Mg2CdO3 in C2/c was studied in PBEsol, where its cell volume per atom equals 11 Å3/atom.

Within WC, SrAg2Al2 in I4/mmm is found to have a cell volume per atom of 22 Å3/atom.

Within r2SCAN, TaNi2In in Fm-3m is found to have a cell volume per atom of 14 Å3/atom.

Within LDA, NaMoCl6 in R-3 is found to have a cell volume per atom of 22 Å3/atom.

CaPtPb2O6 in Cmmm (+1.5% uniaxial deformation along [100]) was studied in PBEsol, where its cell volume per atom equals 14 Å3/atom.

Within PBEsol, SrYNO in P4/mmm is found to have a cell volume per atom of 16 Å3/atom.

2H-niobium disulfide ((0001) in-plane biaxial strain of +1.2%) was studied in GFN1-xTB (tight binding) (remark: doubtful: it relaxed to a cell whose proportions differ from the given one's by over 8%), where its cell volume per atom equals 16 Å3/atom.

YInCu2Te4 in P2/m was studied in PBEsol, where its cell volume per atom equals 27 Å3/atom.

Mg3La3CuAu2Zn3 in Imm2 was studied in PBEsol, where its cell volume per atom equals 21 Å3/atom.

Zn4SSeTe2 in Cm was studied in PET-OMat-S (machine-learned potential), where its cell volume per atom equals 26 Å3/atom.

Within r2SCAN, Mo3WGe8 in Immm is found to have a cell volume per atom of 15 Å3/atom.

AlB2P2Sb in P3m1 was studied in PBEsol, where its cell volume per atom equals 17 Å3/atom.

SrMg2Sb2 in I4/mmm was studied in PBEsol, where its cell volume per atom equals 29 Å3/atom. Measurements on SrMg2Sb2 (P-3m1) find a volume of 29.96 Å³/atom (diffraction).

Within TPSS, HfRuRhGa in F-43m is found to have a cell volume per atom of 15 Å3/atom.

Within BEEF-vdW, Hg3Zn2Te5 in I-4m2 is found to have a cell volume per atom of 35 Å3/atom.

Ca2CdTeO6 in Fm-3m was studied in PBEsol, where its cell volume per atom equals 13 Å3/atom.

Mo2AlC in R-3m was studied in HSE06, where its cell volume per atom equals 13 Å3/atom.

Within vdW-DF3-opt1, CdSn4S5 in I4 is found to have a cell volume per atom of 24 Å3/atom.

Cd4Al in Immm was studied in r2SCAN, where its cell volume per atom equals 21 Å3/atom.

Within MACE-MPA-0 (machine-learned potential), InAuI2 in C2/m (+0.5% uniaxial deformation along [100]) is found to have a cell volume per atom of 42 Å3/atom.

Y2HfO5 in Cmcm was studied in r2SCAN, where its cell volume per atom equals 15 Å3/atom.

Within r2SCAN, Mg2HfTaN4 in P2/m is found to have a cell volume per atom of 11 Å3/atom.

Within r2SCAN+SOC, Rb2AcYTe4 in P2/m is found to have a cell volume per atom of 41 Å3/atom.

Ba3SSe2 in Immm was studied in r2SCAN, where its cell volume per atom equals 35 Å3/atom.

D022 NbNi3 was studied in LDA, where its cell volume per atom equals 12 Å3/atom. Experimentally, NbNi3 (I4/mmm) has a volume of 12.14 Å³/atom (diffraction).

WTi4 in C2/m was studied in vdW-DF2, where its cell volume per atom equals 18 Å3/atom.

MoO3 (molybdenum trioxide) in P6322 was studied in r2SCAN, where its cell volume per atom equals 12 Å3/atom. In the lab, MoO3 (Pnma) shows a volume of 12.69 Å³/atom (diffraction).

BaSiF6 in Fm-3m (+1.5% biaxial strain in the (001) plane) was studied in r2SCAN+D3(BJ), where its cell volume per atom equals 20 Å3/atom. Experimentally, unstrained BaSiF6 (R-3m) has a volume of 13.08 Å³/atom (diffraction).

Within r2SCAN+rVV10+SOC, Mg2Zn3STe4 in R3m is found to have a cell volume per atom of 28 Å3/atom.

In6Sb2Se3S in Amm2 was studied in r2SCAN, where its cell volume per atom equals 26 Å3/atom.

Sc6Sn2SiTe3 in C2/m was studied in r2SCAN, where its cell volume per atom equals 25 Å3/atom.

Within optPBE-vdW, SrPt2ZnMg in I-4m2 is found to have a cell volume per atom of 21 Å3/atom.